DFT results

According to RS-DDH, cubic PbZrO3 in Pm-3m has a calculated energy gap of 3.5 eV.
According to GW (G₀W₀@r2SCAN), monoclinic ZrTeSe4 in C2/m (biaxially strained by +3% in the (100) plane) has a calculated energy gap of 0.9 eV.
At the HSE06 level, hexagonal Zr2Sn in P63/mmc (keeping the Ti2Sn lattice) shows a calculated energy gap of 0.0 eV.
According to PBEsol, trigonal Al2Ga2P3As in P3m1 has a calculated energy gap of 1.3 eV.
According to PBEsol, orthorhombic Rb2PbTe2 in Ibam (biaxially strained by -0.75% in the (001) plane) has a calculated energy gap of 1.4 eV.
According to WC, cubic Cs2LiNF6 in Fm-3m (under an applied pressure of 9 GPa) has a calculated energy gap of 2.8 eV.
According to PBEsol, rhombohedral Ta6C3N in R3 has a calculated energy gap of 0.0 eV.
At the PBEsol+D3 level, LiAlSiGeO6 in P2 (-0.5% biaxial strain in the (010) plane) shows a calculated energy gap of 4.4 eV.
According to PBEsol+SOC, trigonal CoNi2In3 in P-3m1 has a calculated energy gap of 0.0 eV.
At the TPSSh level, C8H20AuF6N4P in C2/m shows a calculated energy gap of 4.5 eV.
At the r²SCAN level, Ag3PS4 in Pmn21 shows a calculated energy gap of 1.6 eV. Experiment gives it a band gap of 2.43 eV (powder, diffuse reflectance).
According to mBJ, tetragonal calcium carbide in I4/mmm (biaxially strained by +4.5% in the (001) plane) has a calculated energy gap of 2.9 eV.